Simulation summary

Within SCAN, RuCoNi3Al5 (space group Amm2) (remark: doubtful: it includes the strain energy of another functional's geometry) is found to have a ΔEf of -0.79 eV/atom.

Within DFT (PBEsol), the L11 NiCu(11-20) surface (space group R-3m) (6.2 Å thick film) is found to have a vacuum work function of 4.65 eV.

Within DFT (PBE), the (001) surface of In (space group Im-3m) (9.5 Å film) is found to have a theoretical energy gap of 0.00 eV. Experiment gives bulk In (phase not stated) a band gap of 0 eV (a metal, no gap).

Within DFT (r2SCAN), the InScO3(11-20) surface (space group R3c) (5.5 Å thick film) is found to have a theoretical Eg^dir of 2.506 eV.

Within PET-OMat-S (machine-learned potential), ScAuGa (space group P63mc) is found to have a mean atomic volume of 18.7 Å³/atom.

Within DFT (PBE), the (100) face of lautite (CuAsS) (space group Pnma) (11.3 Å thick film) is found to have a conduction band minimum below the vacuum level of 4.14 eV.

The (10-10) surface of wurtzite ZnSe (space group P63mc) (14.0 Å film) was studied in HSE06@PBE, where its conduction band minimum below the vacuum level equals 3.73 eV. Experimentally, ZnSe (cubic, F-43m) has an electron affinity of 4.09 eV.

Within DFT (LDA), the Pb2PF(11-20) surface (space group R-3m) (4.2 Å thick film) (remark: doubtful: it includes the strain energy of another functional's geometry) is found to have a surface energy σ of 0.44 J/m^2.

Within DFT (r2SCAN), a neutral Cr-on-Mg antisite defect (Cr_Mg) in MgCr2O4 (space group I41/amd) (28-atom supercell) is found to have a total spin magnetic moment of the cell of 4 Bohr magnetons and a maximum spin magnetic moment on a single atom of 3.473 Bohr magnetons.

Within PET-OMat-S (machine-learned potential), the (001) surface of IrO2 (space group P42/mnm) (6.4 Å film) is found to have a surface energy σ of 2.16 J/m^2.

The (001) face of low cristobalite (SiO2) (10.7 Å thick film) was studied in Vashishta (force field), where its surface energy σ equals 0.32 J/m^2. When SiO2 (amorphous, fused silica) is measured, the mean surface energy is 0.3 J/m² (approximate, solid-vapour).

A sheet of C (space group R-3m) (5 layers) was studied in r²SCAN+rVV10, where its vacuum work function equals 4.37 eV. As measured, C (graphene, P63/mmc) has a work function of 4.39 eV (monolayer, threshold X-PEEM).

Within DFT (r2SCAN), the (001) surface of pyrite-type RuS2 (space group Pa-3) (11.2 Å film) is found to have a conduction band minimum below the vacuum level of 4.06 eV.

Within revPBE, the L12 Fe3Ni(111) surface (8.1 Å thick film) is found to have a net spin moment of 2.02 μB/atom.

ordered LiAl0.5Ga0.5Te2 (space group I-4) was studied in PET-OMat-S (machine-learned potential), where its isotropic aggregate VS equals 1.819 km/s and its elastic-constant Debye temperature TD equals 192.7 K.

Within PW91, a neutral Co-on-Fe antisite in VFeCoSi (space group F-43m) (32-atom cell, from the pure elements) (remark: doubtful: it includes the strain energy of another functional's geometry) is found to have a ΔEf of -0.01 eV.

LiCuInGaO4 (space group P3m1) was studied in PBE+D3 (remark: doubtful: the cell and its end members may not have kept one structure), where its formation energy referenced to the P-3m1 phases of Cu2InGaO4 and Li2InGaO4 equals -0.059 meV atom⁻¹.

Within DFT (r2SCAN), the double perovskite Ba2YNbO6(110) surface (11.9 Å thick film) is found to have a VBM depth below vacuum of 5.41 eV.

Within HSE06@PBE, the ordered Ga0.5Al0.5P(11-20) surface (space group R3m) (9.7 Å thick film) is found to have a VBM depth below vacuum of 5.98 eV.

BiSbSe3 (space group R3m) was studied in PET-OMat-S+D3(BJ) (machine-learned potential), where its mean atomic volume equals 27.4 Å³/atom.

Within DFT (PBEsol), a neutral interstitial N atom (N_i) in TiCrC2 (space group R-3m) (28-atom supercell) is found to have a density of electronic states g(E) within roughly 0.4 eV on either side of the Fermi level of 0.509 states/eV per atom, a spin polarization near EF of 3.75 %, a total spin magnetic moment of the cell of 2.124 Bohr magnetons and a maximum spin magnetic moment on a single atom of 0.946 Bohr magnetons.

Sc at the In position (Sc_In) in ordered In0.5Al0.5N (space group P3m1) (substitution level 1/9) was studied in DFT (PBE), where its unit cell dimension a equals 3.327 Å, its unit-cell parameter c equals 5.496 Å, its avg. dopant–NN distance (4 neighbors) equals 2.077 Å and its volume change per atom equals -0.618 %.

Within DFT (PBE), a thin film exposing the (10-10) face of Nb2C (approximately 8 Å thick, with Mo on the outermost Nb sites) is found to have a vacuum work function of 3.79 eV.

Within MACE-MPA-0 (machine-learned potential), TiTaSiGe (space group Pmmn) is found to have a ΔEf of -0.33 eV/atom.

An ultrathin sheet of SnPtS2Se2 (space group C2/m) (layer count 1) was studied in PBE+D3(BJ), where its cleavage energy equals 0.37 J/m^2.

ordered PbSe0.75S0.25 (space group Pm-3m) was studied in DFT (PBE), where its mean atomic volume equals 29.4 Å³/atom.

MgZnCd6S3Se5 (space group Cm) was studied in DFT (LDA), where its direction-averaged hole mass mh (harmonic mean) equals 0.296 m_e and its formation energy referenced to the Cm phases of Mg2Cd6S3Se5 and Zn2Cd6S3Se5 equals -2.669 meV atom⁻¹.

A neutral Ge-on-Sn antisite defect (Ge_Sn) in ordered Sn0.5Ge0.5Se2 (space group P2/m) (+1.5% equibiaxial strain in (100) ∥ {0001}_hex, supercell size: 24 atoms) was studied in PBE+D3(BJ), where its mean outward relaxation of the nearest neighbours around the defect equals -0.110 Å and its largest displacement magnitude among host-lattice atoms equals 0.119 Å.

the PtNiSi2(100) surface (space group Pmn21) (5.2 Å thick film) was studied in DFT (LDA), where its vacuum work function equals 4.95 eV.

Within DFT (r2SCAN), IrAl3 (space group R-3m) (remark: doubtful) is found to have an average vF of 6.729 10⁵ m/s.

Within HSEsol, the ordered Ga0.5Al0.5Sb0.5As0.5(11-20) surface (space group R3m) (6.3 Å thick film) is found to have a theoretical Eg^dir of 0.826 eV.

Within DFT (PBEsol), V2Te3 (space group R-3) is found to have a density of electronic states g(E) within roughly 0.4 eV on either side of the Fermi level of 0.914 states/eV per atom, a spin polarization near EF of 75.73 % and a maximum spin magnetic moment on a single atom of 2.049 Bohr magnetons.